Computed values

crystal  space group  case  experiment  method  remark  calculated band gap [eV]
WB2  R-3m  -  WB2 (P63/mmc): band gap = 0 eV (metallic, no gap)  optB88-vdW  -  0.00
AlSiP  P3m1  -  -  DD-PBE0  -  1.54
Ba2IrNi  R3m  -  -  HSE06+D3(BJ)  -  0.00
RbNaMgO2  C2/c  -1.5% biaxial strain in the (001) plane  -  GW (G₀W₀@HSE06)  -  5.56
Rb3InP2  Ibam  on the lattice of K3InP2  -  HSE06 hybrid DFT  -  1.61
wurtzite GaP  P63mc  -0.75% biaxial strain in the (11-20) plane  GaP (P63mc): band gap = 2.19 eV (nanostructure, film, 10 K, photoluminescence excitation)  GW (G₀W₀@HSE06)  -  2.31
HfW2O8  P-3m1  -0.8% biaxial strain in the (0001) plane  -  r²SCAN+D3(BJ)  -  4.25
Ti2Mo2Ru  I4/mmm  -  -  vdW-DF2  -  0.00
wurtzite BN  -  +1.2% uniaxial strain along [11-20]  unstrained BN (h-BN, P63/mmc): band gap = 6.1 eV  DD-r²SCANH  -  7.34
HfS2  R-3m  -0.5% uniaxial strain along [0001]  unstrained HfS2 (1T, CdI2-type, P-3m1): band gap = 1.99 eV (300 K, optical absorption)  GW (G₀W₀@r²SCAN)  doubtful: the step to a band edge, which was taken from another method's bands, may not hold here  2.17
AlSc2In  P4/mmm  -  -  DFT (PBEsol)  -  0.00
Na3TaSe3S  Cm  -  -  N12  -  2.29
GaAl3Sb3As  Pm  -  -  HSE06 hybrid DFT  -  0.92
Y2SSe2  R-3m  -  -  r²SCAN+D3(BJ)  -  1.99
BaCo2Sn2  I4/mmm  -  -  r2SCAN meta-GGA  -  0.00
ordered Mg0.5Zn0.5O  P4/nmm  +1.5% uniaxial strain along [100]  Mg0.5Zn0.5O (alloy, P63mc): band gap = 4.5 eV (film)  revM11  -  9.87
ordered Ba0.25Sr0.5Ca0.25Se  P2/m  -2% uniaxial strain along [100]  -  mBEEF  -  2.83
ordered Ga0.25Al0.75N  C2/m  at 12 GPa  Ga0.25Al0.75N (alloy, wurtzite, P63mc): band gap = 5.25 eV (film, 300 K, deep-UV photoluminescence)  HSE06 hybrid DFT  -  5.02
Mg2LiAlSe4  Cm  -  -  LDA+SOC  -  1.66
ordered RbAuSe0.75S0.25  Imm2  -  -  r²SCAN50  -  5.13
ordered In0.6Al0.4As0.2Sb0.8  R3m  -  -  DFT-LDA  -  0.00
ZrTi2GeO8  Cmmm  -  -  PBEsol0  -  4.27
Si5C3  I-42m  +1.5% uniaxial strain along [001]  -  HSE06 hybrid DFT  -  0.97
Li2PbGeS4  I-42m  on the lattice of Li2PbGeSe4  unstrained Li2PbGeS4 (I-42m): band gap = 2.41 eV  HSE06 hybrid DFT  -  2.95